First-principles data

orthorhombic Ca3Bi2O (Pbam) by DFT (r2SCAN) => mean atomic volume 27 Å3/atom
rhombohedral Sr2Ni2Si (R-3m) by r²SCAN+rVV10 => mean atomic volume 25 Å3/atom
tetragonal Ta2VB2 (P4/mbm) by DFT (r2SCAN) => mean atomic volume 12 Å3/atom
monoclinic Tl2TeO3 (P2_1/c) by r²SCAN+rVV10 => mean atomic volume 20 Å3/atom; vs experimental value: Tl2TeO3 (Pban): volume 20.07 Å³/atom (diffraction)
rhombohedral Ba3Mn2RuO9 (R3m) by DFT (r2SCAN) => mean atomic volume 13 Å3/atom
orthorhombic perovskite TbCoO3 by DFT (r2SCAN) => mean atomic volume 10 Å3/atom; vs experimental value: volume 10.42 Å³/atom (diffraction)
monoclinic AsTeSe4 (C2/m) by r²SCAN+D3 => mean atomic volume 25 Å3/atom
orthorhombic Ti16Si32N (Pmm2), spin-paired calculation by DFT (r2SCAN) => mean atomic volume 14 Å3/atom